{"compound": "FeKLi2O3", "space_group": "Cmcm", "method": "r2SCAN+U", "V/N [Å^3/atom]": 12.1}
{"compound": "AsSSi", "space_group": "P-1", "method": "optB86b-vdW", "V/N [Å^3/atom]": 23.0}
{"compound": "K2Se2Zn", "space_group": "Ibam", "method": "r²SCAN", "V/N [Å^3/atom]": 29.4}
{"compound": "In7La3Pd4", "space_group": "C2/m", "method": "r2SCAN+rVV10", "V/N [Å^3/atom]": 22.9}
{"compound": "Cd7CoHg24Se32", "space_group": "Cm", "method": "r2SCAN+rVV10", "V/N [Å^3/atom]": 28.6}
{"compound": "MnRuP", "space_group": "P-62m", "method": "r²SCAN", "V/N [Å^3/atom]": 13.4}
{"compound": "SiTiW", "space_group": "Pnma", "method": "r²SCAN", "V/N [Å^3/atom]": 15.2}
{"compound": "La2RuZn", "space_group": "P2_1/m", "method": "r²SCAN", "V/N [Å^3/atom]": 25.4}
{"compound": "Ca32MnN32Ti7", "space_group": "P1", "method": "r2SCANh", "V/N [Å^3/atom]": 15.5}
{"compound": "InAsSe", "space_group": "Pbam", "method": "r2SCAN+rVV10", "V/N [Å^3/atom]": 27.0}
{"compound": "CrO4Sb", "space_group": "Cmmm", "method": "r2SCAN+U", "V/N [Å^3/atom]": 10.8}
{"compound": "SiTe3", "space_group": "P2_1/c", "method": "r²SCAN", "V/N [Å^3/atom]": 40.8}
{"compound": "MgTiN2", "space_group": "R-3m", "method": "r2SCANh", "V/N [Å^3/atom]": 9.7}
{"compound": "tetragonal FeO6ReSr2", "method": "r²SCAN", "V/N [Å^3/atom]": 12.2}
{"compound": "TiS5", "space_group": "Cmcm", "method": "rev-vdW-DF2", "V/N [Å^3/atom]": 20.2}
{"compound": "Ba2Br6Mg", "space_group": "P2_1/c", "method": "r2SCAN+rVV10", "V/N [Å^3/atom]": 32.0}
{"compound": "CoTa3", "space_group": "Pm-3n", "method": "r²SCAN", "V/N [Å^3/atom]": 16.2}
{"compound": "In2Te3", "space_group": "P-3m1", "measured": "In2Te3 (F-43m): volume 35.18 Å³/atom (diffraction)", "method": "r2SCAN+rVV10", "V/N [Å^3/atom]": 31.5}
{"compound": "ordered Rb0.5K0.5Te", "space_group": "Pmc2_1", "method": "HSEsol", "V/N [Å^3/atom]": 36.6}
{"compound": "AgOF", "space_group": "Immm", "method": "r2SCAN+rVV10", "V/N [Å^3/atom]": 13.0}
{"compound": "Hf6Os7Al16", "space_group": "Fm-3m", "method": "r²SCAN", "V/N [Å^3/atom]": 15.9}
{"compound": "Sc7Ir2Te2", "space_group": "Imm2", "method": "r²SCAN", "V/N [Å^3/atom]": 22.1}
{"compound": "Al32O", "space_group": "P-43m", "system": "no spin", "method": "r²SCAN", "V/N [Å^3/atom]": 15.7}
{"compound": "BNi3", "space_group": "Pnma", "measured": "volume 9.48 Å³/atom (293 K, diffraction)", "method": "r²SCAN", "V/N [Å^3/atom]": 9.1}
{"compound": "BaBi2O6", "space_group": "P-31m", "method": "r²SCAN", "V/N [Å^3/atom]": 17.5}
{"compound": "GeLa5Sn2", "space_group": "Pbam", "method": "r2SCAN+rVV10", "V/N [Å^3/atom]": 33.0}
{"compound": "Ca2P3Sr2", "space_group": "C2/m", "method": "r2SCAN+rVV10", "V/N [Å^3/atom]": 27.2}
{"compound": "Ba2DyV3O11", "space_group": "P21/c", "method": "r²SCAN", "V/N [Å^3/atom]": 15.1}
{"compound": "Tb4HgS2", "space_group": "Cmcm", "method": "r²SCAN", "V/N [Å^3/atom]": 24.9}
{"compound": "NaCl-type AgF", "measured": "volume 14.89 Å³/atom (diffraction)", "method": "r2SCAN+rVV10", "V/N [Å^3/atom]": 14.6}
{"compound": "CuPS", "space_group": "Pnma", "method": "r2SCAN+rVV10", "V/N [Å^3/atom]": 17.1}
{"compound": "LiCePd2As2", "space_group": "P-3m1", "method": "r²SCAN", "V/N [Å^3/atom]": 18.1}